TlTaS₃ (thallium tantalum sulfide) [Pnma]
functional: vdW-DF-cx
calculated energy gap: 0.26 eV
experimental value: band gap = 0.78 eV (chain structure of edge-sharing double octahedra, powder, optical measurement)